{"formula": "K1 Nb1 O3", "sg": "Pm-3m, #221", "xc": "r2SCAN", "V/N [Å3/atom]": 12.8, "expt.": "K1 Nb1 O3 (P4mm): volume = 12.98 Å³/atom (diffraction)"}
{"formula": "La1 Te2 Tl1", "sg": "R-3m, #166", "xc": "r2SCAN+rVV10", "V/N [Å3/atom]": 37.3}
{"formula": "Ag1 Cl6 Li2 Lu1", "sg": "P-31c, #163", "xc": "r2SCAN", "V/N [Å3/atom]": 22.5}
{"formula": "As3 Li7 Pd2", "sg": "P3m1, #156", "xc": "r2SCAN", "V/N [Å3/atom]": 13.9}
{"formula": "La2 Pb1 Pd2", "sg": "P4/mbm, #127", "xc": "r2SCAN+rVV10", "V/N [Å3/atom]": 24.9, "expt.": "volume = 24.87 Å³/atom (diffraction)"}
{"formula": "Ag2 Cu1 Mn1 O4", "sg": "P2/m, #10", "xc": "PBE", "V/N [Å3/atom]": 12.4}
{"formula": "F6 Nb1 Rb1", "sg": "R-3, #148", "xc": "r2SCAN", "V/N [Å3/atom]": 16.2}
{"formula": "Be2 Cs1 F5", "sg": "P321, #150", "xc": "HSE06", "V/N [Å3/atom]": 16.8, "expt.": "Be2 Cs1 F5 (P4132): volume = 15.62 Å³/atom (diffraction)"}